Simulation summary

When FeCoPt2 (P4/mmm) is calculated with GGA-PBEsol, the atomic volume is 13 Å³/atom.
When Pd7Ca (Fm-3m, #225) is calculated with GGA-PBEsol, the atomic volume is 15 Å³/atom.
When AlZrSe (P4/nmm, #129) is calculated with GGA-PBEsol, the atomic volume is 19 Å³/atom.
When Ga2Au2Se3Te (C2, #5) is calculated with r²SCAN, the atomic volume is 26 Å³/atom.
We ran r²SCAN+rVV10 on PdNi2O4 (Cmmm, #65) and found that its atomic volume is 10 Å³/atom.
When Fe3GaSi2 (P6/mmm) (-1.6% biaxial strain in the (0001) plane) is calculated with HSE03, the atomic volume is 14 Å³/atom.
When Mn3Ir3CrV (P-6m2, #187) is calculated with GGA-PBEsol, the atomic volume is 12 Å³/atom.
When rock-salt scandium phosphide is calculated with GGA-PBEsol, the atomic volume is 18 Å³/atom. In experiments on it, the volume is 18.74 Å³/atom (diffraction).
We ran optB88-vdW on Hf2MoSiC4 (P3m1) (+2.25% uniaxial strain along [1-100]) and found that its atomic volume is 14 Å³/atom.
We ran MACE-MPA-0 (machine-learned potential) on AuPdPt4 (P2/m, #10) and found that its atomic volume is 16 Å³/atom.
We ran HSE on Mn2LiNaCs2Te4 (C222, #21) (remark: not the ground state) and found that its atomic volume is 35 Å³/atom.
When InB3AsPSb2 (P1, #1) is calculated with r²SCAN, the atomic volume is 18 Å³/atom.
When Ni7Mn (Fm-3m, #225) ((001) biaxial strain, ε = -1.5%) is calculated with GGA-PBEsol, the atomic volume is 10 Å³/atom.
We ran PET-OMAD-S (machine-learned potential) on AlIrY (P-62m, #189) and found that its atomic volume is 19 Å³/atom.
We ran BEEF-vdW on TiNb2Ru3 (P4/mmm) and found that its atomic volume is 16 Å³/atom.
When AlNi6Zr (P4/mmm, #123) ((110) biaxial strain, ε = +1.5%) is calculated with MACE-MPA-0 (machine-learned potential), the atomic volume is 13 Å³/atom.